Computed values

The (100) face of germanium(II) selenide (GeSe) [Imm2, No. 44] (11.3 Å thick film) was studied in optB88-vdW, where its ionization potential equals 5.32 eV. Experiment gives GeSe (orthorhombic layered, Pnma) an ionisation energy of 5.12 eV ((100) face, UPS).
B19 TiAu [Pmma] was studied in DFT (LDA), where its density of electronic states g(E) within roughly 0.4 eV on either side of the Fermi level equals 1.263 states/eV per atom, its near-E_F spin polarization equals 2.96 % and its maximum local spin moment equals 0.385 Bohr magnetons. In experiments on TiAu (Pmma), the ordered moment is 0.15 μB (for Ti, at 2 K, by neutron diffraction, on a polycrystal).
The (11-20) surface of ilmenite-type ZnSiO3 [R-3] (7.1 Å film) was studied in DFT (LDA), where its ionization potential equals 7.31 eV.
A (101) film of PtTe (about 14 Å thick) was studied in BEEF-vdW, where its density of electronic states g(E) within roughly 0.2 eV on either side of the Fermi level equals 0.107 states/eV per atom.
The (110) surface of Sc5PdGa4 [P4/mmm] (9.4 Å film) was studied in r2SCAN+SOC, where its work function φ equals 3.83 eV.
Mo4Se5Te3 [Pm] was studied in HSE06+D3(BJ), where its theoretical maximum gap around the Fermi energy equals 1.184 eV and its theoretical ε(lowest unoccupied) − ε(highest occupied) equals 1.184 eV.
Within DFT-r2SCAN, Pb8Te [I4/mmm, No. 139] is found to have a density of electronic states g(E) within roughly 0.2 eV on either side of the Fermi level of 0.564 states/eV per atom.
Within PET-MAD-S 1.6 (machine-learned potential), NbMo3 [R-3m, No. 166] is found to have a bulk elastic modulus of 170 GPa.
Within DFT-PBEsol, Mg2MnSe3 [Imm2, No. 44] (remark: not the ground state) is found to have a softest optical mode frequency at q = 0 (negative if unstable) of 59.33 cm^-1.
Within DFT-PBEsol, the (100) face of Ag3Al [C2/m, No. 12] (10.0 Å thick film) is found to have a work function φ of 4.38 eV.
Co-site Al (AlCo) in Ir3Co [P-6m2, No. 187] (site fraction 1/9) was studied in vdW-DF2, where its density of electronic states g(E) within roughly 0.4 eV on either side of the Fermi level equals 1.215 states/eV per atom, its near-E_F spin polarization equals -1.87 %, its net spin magnetization integrated over the cell equals 12.78 Bohr magnetons and its maximum local spin moment equals 1.486 Bohr magnetons.
Within r2SCAN+rVV10, a sheet of GeS [P3m1] (1 layer) (remark: doubtful) is found to have an ionization potential of 6.75 eV. In experiments on GeS (orthorhombic (GeS-type, Pnma)), the ionisation energy is 5.7 eV (photoemission).
TiMo2S6 [Cm] was studied in r2SCAN+D3(BJ), where its density of electronic states g(E) within roughly 0.2 eV on either side of the Fermi level equals 0.257 states/eV per atom.
The (010) face of CaMg2S3 [Immm, No. 71] (10.8 Å thick film) was studied in DFT-r2SCAN, where its surface energy σ equals 0.44 J m-2.
A neutral vacant Ta site (VTa) (6-fold site) in Ta2WCN2 [P1, No. 1] (36-atom cell, μ_i = μ_i(pure element)) was studied in DFT (LDA) (remark: doubtful: it includes the strain energy of another functional's geometry), where its E_form equals 5.23 eV.
Within MGGAC, a neutral vacant Ni site (VNi) (6-fold site) in Ni5GaSe8 [I-4m2, No. 119] (simulation box of 28 atoms) is found to have a density of electronic states g(E) within roughly 0.4 eV on either side of the Fermi level of 0.611 states/eV per atom.
Within DSH, Br-site Te (TeBr) (site 3 of 3) in Sc2H2ClBr3 [P3m1, No. 156] (site fraction 1/12) is found to have a theoretical maximum gap around the Fermi energy of 2.416 eV, a theoretical ε(lowest unoccupied) − ε(highest occupied) of 0.000 eV, a net spin magnetization integrated over the cell of 1 Bohr magnetons and a maximum local spin moment of 0.581 Bohr magnetons.
TiAg8 [I4/mmm, No. 139] was studied in PET-OMat-S (machine-learned potential), where its polycrystalline shear modulus in the Voigt-Reuss-Hill approximation equals 25.48 GPa, its Young's modulus (Voigt–Reuss–Hill average) equals 69.84 GPa, its elastic stiffness coefficient c11 equals 122.5 GPa, its elastic stiffness coefficient c12 equals 64.35 GPa, its elastic stiffness coefficient c13 equals 82.58 GPa and its elastic stiffness coefficient c33 equals 104.8 GPa.
Within r2SCAN+rVV10, a neutral Ni-on-Fe antisite (NiFe) in La2FeNiGe4 [Amm2, No. 38] (32-atom cell, μ_i = μ_i(pure element)) is found to have an E_form of -1.30 eV.
ordered Ba0.25Ca0.75MgBi2 [I4mm, No. 107] was studied in DFT-PBEsol, where its volume equals 30.0 Å³/atom.
Within HSE12s, the (10-10) face of Y6Ga2Al [P-62m, No. 189] (13.5 Å thick film) is found to have a theoretical energy gap of 0.00 eV.
A neutral H interstitial in CaCu7O12 [Im-3] (40-atom cell, from the pure elements) was studied in DFT-HSE06 (remark: doubtful: it includes the strain energy of another functional's geometry), where its E_form equals -1.27 eV.
A neutral vacant Si site (VSi) (site 8 of 8) in GeSi11 [Fmm2, No. 42] (36-site supercell, μ_Ge at the Ge-rich limit) was studied in revTPSS (remark: doubtful: it includes the strain energy of another functional's geometry), where its E_form equals 3.35 eV.
The (110) surface of YAl [Pm-3m] (10.1 Å film) was studied in DFT-HSE06, where its density of electronic states g(E) within roughly 0.2 eV on either side of the Fermi level equals 0.389 states/eV per atom.